Computed values

## Zr8C3O2 (C2/m, No. 12)
r2SCAN results
energy of formation: -1.36 eV per atom

## Ti7Sn16SiO32 (I222, No. 23)
r2SCANh results
calculated band gap with spin-orbit coupling: 1.89 eV
density: 5.46 g/cm³

## Ti2Mo2C3 (C2/m, No. 12), (31-1)-oriented surface
RPA, on RPBE's structures results
adsorption energy of CO in the RPA: -1.55 eV

## ZrZnAl2 (P4/mmm, No. 123)
r2SCAN results
bulk modulus: 112 GPa

## Zn3Al2S6 (R3, No. 146)
r2SCAN results
density: 3.22 g/cm³
energy above competing phases: 25 meV/atom
cohesive energy: 3.76 eV/atom

## K6MgO4 (P63mc, No. 186)
HSE06 results
calculated least direct gap: 3.22 eV

## VRu4Si3 (Im-3m, No. 229), (110)-oriented surface, sites: 1
RPA, on RPBE's structures results
adsorption energy of H in the RPA: -0.70 eV

## PdSn2 (I41/acd, No. 142)
r2SCAN results
shear modulus: 33 GPa
Young's modulus: 89 GPa

## EuAl12O19 (P63mc, No. 186)
r2SCAN results
remark: the magnetic order is undecided
largest atomic moment: 6.84 μB
magnetisation: 0.28 T
lead of parallel spins over the best other order: 0.0 meV per magnetic atom

## LiLaAuGe2 (I-4m2), (103) surface
r2SCAN results
adsorption energy of whole NH3 in r2SCAN: -0.94 eV

## SrHf7O15 (P-1, No. 2)
r2SCAN results
depth of the self-trapped hole's level: 2.64 eV
hole self-trapping energy: 0.97 eV
depth of the level of a hole self-trapped on O: 2.64 eV

## G-phase Ti6Co7Al16
r2SCAN results
spin polarisation of the current, negative for the minority spin: -10 %
lowest plasma frequency of any direction: 1.69 eV
highest plasma frequency of any direction: 1.69 eV
resistivity times mean free path: 30.0 10⁻¹⁶ Ω m²
resistivity times mean free path, along the best axis: 30.0 10⁻¹⁶ Ω m²
resistivity times mean free path, along the worst axis: 30.0 10⁻¹⁶ Ω m²

## Hf2TcRu (Fm-3m, No. 225)
r2SCAN results
bulk modulus: 204 GPa

## K2MoO4 (C2/m)
HSE06 results
calculated band gap: 5.87 eV

## SrCu3Si2 (C2/m, No. 12)
r2SCAN results
density: 5.56 g/cm³
energy above competing phases: 54 meV/atom
cohesive energy: 4.08 eV/atom
states at Fermi level: 0.41 per eV per atom

## GeAsSe (P2221, No. 17), (010)-oriented surface
r2SCAN+rVV10 results
surface energy: 0.14 J/m²

## RbAl2Ge2 (I4/mmm)
r2SCAN results
energy of formation: -0.18 eV per atom

## sulvanite Cu3VS4 (P-43m, No. 215)
r2SCAN results
calculated band gap: 1.19 eV
experiment: band gap 1.55 eV (powder, optical spectroscopy)

## post-perovskite MgGeO3, Al_i defect
a hydrogen-like model (on r2SCAN's band mass) results
remark: a hydrogen-like estimate
defect's donor level, below the conduction-band bottom: 0.01 eV

## Pt2Bi3Sb (P21), (010) surface
r2SCAN results
surface energy: 0.65 J/m²

## Cu2MoBr6 (R-3, No. 148)
HSE06 results
calculated least direct gap: 0.36 eV

## Sc2CF2 (P-3m1)
r2SCAN+rVV10 results
net moment: 0.00 μB per atom

## MnNi2 (Cmmm)
r2SCAN results
volume: 11.5 Å³ per atom

## BaNdEuNbO6 (P-1, No. 2)
r2SCAN results
energy of formation: -3.26 eV per atom